Compound & Symmetry & System & Functional & Remark & Result & experiment \\
\hline
ZrGeO$_{4}$ & I4$_{1}$/a & substitutional Te on the Ge site ($\mathrm{Te_{Ge}}$), 1 in every 4 substituted & GW (G₀W₀@r2SCAN) & - & calculated widest gap in the density of states around E$_{F}$ 3.814 eV; calculated energy gap between occupied and unoccupied states 3.814 eV & - \\
AuK$_{5}$Cl$_{4}$ & C2/m & - & r2SCAN+D3(BJ)+SOC & doubtful: it includes the strain energy of another functional's geometry & E$_{form}$ -1.85 eV/atom & - \\
UNI & P4/nmm & sheet, 2-layer slab & r2SCAN+D3(BJ) & - & energy of cleavage 0.31 J m-2 & - \\
ordered SnSi$_{1.5}$Ge$_{1.5}$C & I$\bar{4}$m2 & - & MACE-MPA-0 (machine-learned potential) & doubtful: it relaxed to a cell whose proportions differ from the given one's by over 8% & E$_{form}$ 0.30 eV/atom & - \\
V2AlF9 & P-3m1 & Mn substituting for V, 1 in 6 & WC & - & cell spin magnetic moment 14 μB; largest single-site spin moment (m$_{max}$) 4.437 μB & - \\
Ge3C2 & Imm2 & (110) surface, 4.9 Å film & r2SCAN & - & surface energy 1.70 J m-2 & - \\
AlMnScS$_{4}$ & Imma & neutral Sc-on-Mn antisite defect ($\mathrm{Sc_{Mn}}$), periodic cell with 28 atoms & HSEsol & doubtful: the moment doesn't fit the electron count, so bands are partly filled on this k-mesh & calculated widest gap in the density of states around E$_{F}$ 0.672 eV; calculated energy gap between occupied and unoccupied states 0.000 eV; cell spin magnetic moment 4.5 μB; largest single-site spin moment (m$_{max}$) 4.507 μB & - \\
ErSF & P4/nmm & - & PBEsol & not the ground state & unit cell dimension a 3.721 angstrom; lattice constant c 6.749 angstrom; ρ$_{calc}$ 7.760 g/cm3; ⟨d$_{NN}$⟩ 2.530 angstrom; minimum atomic pair distance r$_{min}$ 2.403 angstrom & a = 3.746, c = 6.813 Å (single crystal, 293 K, single-crystal X-ray diffraction), density = 7.63 g/cm³ (tetragonal PbFCl type, X-ray density) \\
KHS & Cmcm & - & SCAN & - & calculated band gap 3.65 eV & - \\
CoTiGe & Pnma & substitutional Ga on the Ge site ($\mathrm{Ga_{Ge}}$), 1 in every 8 substituted & r2SCAN+SOC & doubtful: it includes the strain energy of another functional's geometry & substitution energy E$_{sub}$ 0.55 eV & - \\
(11$\bar{2}$0)-oriented NiPdF$_{6}$ surface & R$\bar{3}$ & 12.3 Å thick & HSE06 & - & IP 9.89 eV & - \\
bixbyite In2O3 & Ia-3 & Fe substituting for In (site 1 of 2), 1 in 16 & r2SCAN+rVV10 & - & cell spin magnetic moment 5 μB; largest single-site spin moment (m$_{max}$) 4.109 μB & - \\
LiFeO3 & P1 & - & r2SCAN & not the ground state & largest single-site spin moment (m$_{max}$) 2.344 μB & - \\
Ti2MnTe6 & - & neutral Mn-on-Te antisite (next to 2 Mn and 1 Ti) in a sheet, 27-atom cell & PBEsol & doubtful: a label or description may not fit the structure that was computed & work function 4.66 eV & - \\
NiRh$_{3}$Ru$_{4}$ & P$\bar{6}$m2 & - & MACE-MPA-0 (machine-learned potential) & without LO-TO splitting & maximum zone-center phonon frequency (no LO-TO splitting) 251 1/cm & - \\
TlCO2H & - & slab model of the (001) surface, thickness ≈ 9 Å & HSE06 & - & calculated band gap 4.09 eV & - \\